DFT results

Y$_{2}$OTe$_{2}$ (space group P$\bar{6}$m2, no. 187), (11$\bar{2}$0) face, 4.0 Å film by HSE06@PBE => electron affinity χ 2.99 eV
Ag$_{3}$Sb (space group Pmm2, no. 25), Zn at the Ag position (ZnAg) (site 3 of 3), 1 in 24 by r²SCAN (remark: doubtful: it includes the strain energy of another functional's geometry) => substitution energy E$_{sub}$ 0.07 eV
ordered ScAl$_{0.5}$In$_{0.5}$Si$_{2}$O$_{7}$ (space group C2, no. 5) by GGA-PBEsol => volume 11.1 Å³/atom
InGa$_{2}$N$_{3}$ (space group Cmc2$_{1}$, no. 36), (100) face, 9.9 Å film by TPSS (remark: doubtful: it includes the strain energy of another functional's geometry) => surface energy σ 1.66 J/m2
TiNbRu2 (space group Fm-3m), neutral Ti vacancy, 32-atom cell, from the pure elements by PET-OMAD-S (machine-learned potential) => energy of formation 1.81 eV
Sn3C2Ge (space group P3m1) by GGA-PBEsol => volume 19.5 Å³/atom
tungstenite (tungsten disulfide) (space group P6$_{3}$/mmc, no. 194), two-dimensional structure, 3 layers by rev-vdW-DF2 => electron affinity χ 4.22 eV; vs expt.: WS2 (R3m): electron affinity 3.62 eV (film, 1 layer, inverse photoemission with UPS)
Cd5Zn2SSe6 (space group R3m), neutral Cd-on-Zn antisite (site 2 of 2), 42-atom cell by r²SCAN => average displacement of first-nearest-neighbor atoms away from the defect site 0.154 angstrom, largest displacement of a host atom 0.162 angstrom
HfSnO$_{4}$ (space group Pmma, no. 51) by GGA-PBE => theoretical density 3.331 g/cc, mean nearest-neighbour (NN) spacing 1.938 angstrom, lattice constant a 6.312 angstrom, b 6.369 angstrom, cell length c 8.959 angstrom, Sn–neighbour distance averaged over the 4 closest atoms 1.941 angstrom
spinel cadmium chromium sulfide by GGA-PBEsol => lattice constant a 10.15 angstrom; vs expt.: a = 10.21 Å (spinel)
Al$_{2}$B$_{2}$N$_{3}$P (space group Cm, no. 8), (010) face, 5.4 Å film by r²SCAN (remark: doubtful: it includes the strain energy of another functional's geometry) => surface energy σ 0.99 J/m2
MoAl$_{5}$ (space group P6$_{3}$22, no. 182) by MACE-MPA-0 (machine-learned potential) => volume 15.2 Å³/atom; vs expt.: volume 15.43 Å³/atom (diffraction)
Hg$_{2}$Zn$_{4}$Se$_{5}$Te (space group P3m1, no. 156) by SevenNet-0+D3(BJ) (machine-learned potential) => compression modulus 53 GPa
MgZn$_{2}$O$_{3}$ (space group Imm2, no. 44), (010) face, 9.8 Å film by HSE => electron affinity χ 3.78 eV
baddeleyite (zirconia), (001) face, 7.8 Å film by rigid-ion Morse (force field) => surface energy σ 2.51 J/m2; vs expt.: ZrO2 (monoclinic, P21/c): mean surface energy 1.9 J/m² (surface enthalpy, derived from calorimetric data)
columbite titanium dioxide, (100) face, 9.1 Å film by HSEsol => calculated smallest direct gap 3.913 eV; vs expt.: bulk TiO2 (anatase, I41/amd): smallest direct gap 3.98 eV (experiment quoted from earlier work)
TaSnS$_{4}$ (space group P2/m, no. 10), two-dimensional structure, 1 layer by PBE+D3(BJ) => cleavage energy 0.41 J/m2
2H-CuGaO2 (space group P63/mmc), neutral Ga vacancy, under -1% of biaxial strain in the (0001) plane, 32-atom cell, from the pure elements by PET-OMat-S (machine-learned potential) => energy of formation 6.40 eV
ordered SnS$_{1.25}$Se$_{0.75}$ (space group P3m1, no. 156) by DFT-LDA => conduction-band effective mass 0.56 m_e
ordered AlP$_{0.5}$Sb$_{0.5}$ (space group P3m1, no. 156), (11$\bar{2}$0) face, 6.1 Å film by GGA-PBEsol => electron affinity χ 4.64 eV
Ga$_{2}$AlAs$_{2}$P (space group I$\bar{4}$m2, no. 119), neutral missing Ga atom (VGa), 30-atom cell, from the pure elements by MACE-MPA-0 (machine-learned potential) => energy of formation 2.94 eV
tin disulfide (space group Fd$\bar{3}$m, no. 227) by PET-MAD-S 1.6 (machine-learned potential) => volume 23.6 Å³/atom
Cd$_{2}$Zn$_{4}$S$_{3}$Te$_{2}$Se (space group Cm, no. 8) by PBEsol0 (remark: doubtful: it includes the strain energy of another functional's geometry) => enthalpy of mixing ΔH$_{mix}$ from the Cm end members Cd$_{2}$Zn$_{4}$S$_{3}$Te$_{3}$ and Cd$_{2}$Zn$_{4}$S$_{3}$Se$_{3}$ 23.67 meV/atom
Ag$_{2}$Al$_{5}$ (space group R$\bar{3}$m, no. 166), (11$\bar{2}$0) face, 5.7 Å film by r²SCAN (remark: doubtful: it includes the strain energy of another functional's geometry) => surface energy σ 0.94 J/m2